Calculated properties

r2SCAN+rVV10 gives tetragonal SnCdTl2S4 (I-42m, #121) an enthalpy of formation of -0.58 eV per atom.

r2SCAN, with independent particles predicts that cubic VCo2Si (Fm-3m, #225) has an imaginary refractive index k of the film at 365 nm of 4.36 and a n (film, λ = 365 nm) of 2.91.

r2SCAN predicts that rhombohedral InTeS2 (R-3m, #166) has a compression modulus of 62 GPa.

r2SCAN+rVV10 predicts that monoclinic TlKSiSe3 (C2/m, #12) has an enthalpy of formation of -0.84 eV per atom.

r2SCAN predicts that M′-type TaSmO4 has a V/N of 12.8 Å³ per atom.

r2SCAN gives cubic Rh3Ti (Pm-3m, #221) a root mean square Fermi velocity of 4.92 10⁵ m/s, an ωp (E ∥ a) of 6.09 eV, a plasma frequency for light polarized along b of 6.09 eV and a plasma energy along the c direction of 6.09 eV.

In experiments on LiGaTe2 (I-42d), the band gap is 2.41 eV (chalcopyrite, single crystal, 298 K) and the band gap is 2.31 eV (chalcopyrite). HSE06+D3 gives chalcopyrite LiGaTe2 (I-42d) a calculated direct band gap of 2.83 eV, a calculated E_gap with SO coupling of 2.16 eV, a density of 4.94 g/cm3 and an energy relative to the most stable decomposition products of -11 meV atom⁻¹.

Experimentally, SiO2 (P42/mnm) has a shear modulus of 228 GPa (Brillouin scattering) and a Young's modulus of 536.2 GPa (single crystal, Hill average of measured single-crystal constants). r2SCAN predicts that stishovite (SiO2) has a modulus of elasticity in shear of 226 GPa and a Young's modulus of 546 GPa.